| Formula | Space group | System | Theory | Remark | Result | experiment |
|---|---|---|---|---|---|---|
| K2RbH2F | I4/mmm | - | MS1 | - | formation enthalpy -1.09 eV/atom | - |
| Ga2MgGeN4 | I-42m | - | DFT-PBEsol | - | θ_D from the mean sound velocity 616.5 K | - |
| HfSiGe2O8 | Cmmm | - | PET-MAD-S 1.6 (machine-learned potential) | - | isotropic shear modulus μ (Hill approximation) 142.3 GPa; polycrystalline Young's modulus (Hill) 357.1 GPa; ν_VRH 0.255; polycrystalline longitudinal elastic wave velocity v_l 7.946 km/s; v_t (polycrystal) 4.558 km/s; θ_D from the mean sound velocity 706.9 K | - |
| Al6P2AsSb3 | P3m1 | - | optB88-vdW | - | cell volume per atom 25.7 A^3/atom | - |
| Cs3La3TeS5 | Cm | - | vdW-DF | doubtful: it includes the strain energy of another functional's geometry | mixing enthalpy with respect to R3m CsLaTe2 and R3m CsLaS2 19.11 meV per atom | - |
| CoKO2 | P4/nmm | -1% isotropic strain within the (001) plane | DFT (r2SCAN) | not the ground state | highest spin magnetic moment among all atomic sites 2.807 Bohr magnetons; energy difference ΔE with respect to the unstrained lattice 1.737 meV per atom; mean in-plane stress σ_∥ (positive = tensile) -1.961 GPa | - |
| Mg7Se2Te5 | R3m | [11-20], [0001] shear strain component = +5.4% | PET-OMAD-S (machine-learned potential) | - | energy difference ΔE with respect to the unstrained lattice 2.835 meV per atom; shear component of the stress tensor 0.547 GPa | - |
| AlIr2ZrY | I-4m2 | - | MACE-MPA-0 (machine-learned potential) | - | second-order elastic constant C44 20.09 GPa; ν_VRH 0.409; polycrystalline longitudinal elastic wave velocity v_l 4.080 km/s; v_t (polycrystal) 1.597 km/s; θ_D from the mean sound velocity 198.9 K | - |
| Mg2BN2Br | C2/c | under 8 GPa | HSE06+BSE | - | refractive index at λ = 589 nm from the Bethe–Salpeter equation 2.127 | - |
| BiScS2 | C2/c | -1.6% strain applied along the [010] axis | DFT (r2SCAN) | doubtful | energy difference ΔE with respect to the unstrained lattice 1.318 meV per atom | - |
| CuNaSe | P-6m2 | - | vdW-DF | - | second-order elastic constant C44 7.26 GPa; ν_VRH 0.307; polycrystalline longitudinal elastic wave velocity v_l 3.750 km/s; v_t (polycrystal) 1.980 km/s; θ_D from the mean sound velocity 233.6 K | - |
| HgAgNaGeSSe3 | P1 | -2% isotropic strain within the (010) plane | hybrid DFT (HSE06) | - | cell volume per atom 26.4 A^3/atom | - |
| Mg3CdTe2S2 | Cmm2 | - | DFT (r2SCAN) | - | crystal density 3.702 g/cc; average nearest-neighbor distance ⟨d_NN⟩ 2.576 Å; unit-cell parameter a 8.638 Å; cell length b 8.665 Å; c lattice constant 6.049 Å; mean interatomic distance between tellurium and its 4 nearest neighbouring atoms 2.764 Å | - |
| Cr2MoVN4 | P3m1 | - | DFT-PBEsol | - | formation enthalpy -0.80 eV/atom | - |
| SnO2 | P2_1/c | - | DFT (r2SCAN) | without LO-TO splitting | highest phonon wavenumber at q = 0 (without LO–TO splitting) 688 1/cm | SnO2 (rutile, P42/mnm): highest zone-centre phonon = 777 cm⁻¹ (single crystal, B2g mode) |
| Al4SiC4 | P6_3mc | -0.75% isotropic strain within the (0001) plane | DFT (r2SCAN) | - | cell volume per atom 11.1 A^3/atom | unstrained Al4SiC4 (P63mc): volume = 11.20 Å³/atom (298 K, diffraction) |
| Lu4Se5S | P-1 | - | TPSSh | - | calculated minimum direct band gap 2.033 eV | - |
| Sr3AsBr3 | Pm-3m | - | DFT-PBEsol | - | hole eff. mass (directional harmonic avg.) 0.334 m0; isotropic shear modulus μ (Hill approximation) 20.16 GPa; polycrystalline Young's modulus (Hill) 50.14 GPa; second-order elastic constant C11 80.87 GPa; second-order elastic constant C12 8.47 GPa | - |
| In7PAs6 | R3m | - | CHGNet 0.3.0 (machine-learned potential) | without LO-TO splitting | highest phonon wavenumber at q = 0 (without LO–TO splitting) 218 1/cm | - |
| AuIn4 | Ccce | - | hybrid DFT (HSE06) | - | calculated band-gap energy 0.00 eV | - |
| Ga2AgPd2Sc | P-3m1 | - | PET-OMat-S (machine-learned potential) | - | cell volume per atom 16.8 A^3/atom | - |
| TlKSSe | I2_12_12_1 | - | evGW@r2SCAN | - | calculated minimum direct band gap 2.134 eV | - |
| Al3GaIn3P7 | R3m | - | PET-MAD-S 1.6 (machine-learned potential) | - | cell volume per atom 22.6 A^3/atom | - |
| Cs3Ag2I | P4/mmm | - | SevenNet-l3i5 (machine-learned potential) | - | compression modulus 11 GPa | - |
| GaInBa10 | I4/mmm | - | HSE12s | - | calculated band-gap energy 0.00 eV | - |
| Al2Sn2Se3S | Fmm2 | -4.5% uniaxial strain along [010] | DFT (r2SCAN) | without LO-TO splitting | highest phonon wavenumber at q = 0 (without LO–TO splitting) 449 1/cm | - |
| PtCuMnSc | F-43m | - | DFT-PBEsol | - | wavenumber of the lowest-lying optical phonon at the Brillouin zone centre (negative if imaginary) 92.84 1/cm | - |
| PtSn | P213 | - | DFT (r2SCAN) | - | density of states within about 0.4 eV of the Fermi energy 0.382 states/eV per atom | - |
| ZnHfO3 | R3c | on the lattice of ZnGeO3 | DFT (r2SCAN) | - | calculated minimum direct band gap 4.816 eV | - |
| CdRbSbF6 | P312 | - | DFT-PBEsol | doubtful | hole eff. mass (directional harmonic avg.) 5.244 m0 | - |
| AgPdSrMg | R3m | - | DFT-PBEsol | - | room-temperature resistivity 7.9 μΩ cm | - |
| Ti2Ge | I4/mcm | - | rev-vdW-DF2 | - | wavenumber of the lowest-lying optical phonon at the Brillouin zone centre (negative if imaginary) 108.7 1/cm | - |